First-principles data

Crystal & Space group & Case & Method & V/N [A^3/atom] & observed \\
\hline
P8Se11S & P1 & - & rev-vdW-DF2 & 24.1 & - \\
Hf1 Nb1 S4 & P-3m1 & +0.8% uniaxial strain along [1-100] & r2SCAN+rVV10 & 21.0 & - \\
Cu2ZnSnSe4 & I-42m & - & DFT-PBEsol & 22.7 & volume = 22.93 Å³/atom (diffraction) \\
Cr2 Mo1 N4 V1 & P-6m2 & -1.5% biaxial strain in the (0001) plane & DFT-HSE06 & 8.3 & - \\
Ge1 Mg2 O4 & I-42d & - & DFT-HSE06 & 12.1 & Ge1 Mg2 O4 (Fd-3m): volume = 10.01 Å³/atom (diffraction) \\
Cu2 Ru1 & P-3m1 & - & mBEEF & 12.2 & - \\
Co7 Ti1 & Fm-3m & - & SevenNet-0 (machine-learned potential) & 11.3 & - \\
Pt7 Ti1 & I4/mmm & - & GFN1-xTB (tight binding) & 16.8 & - \\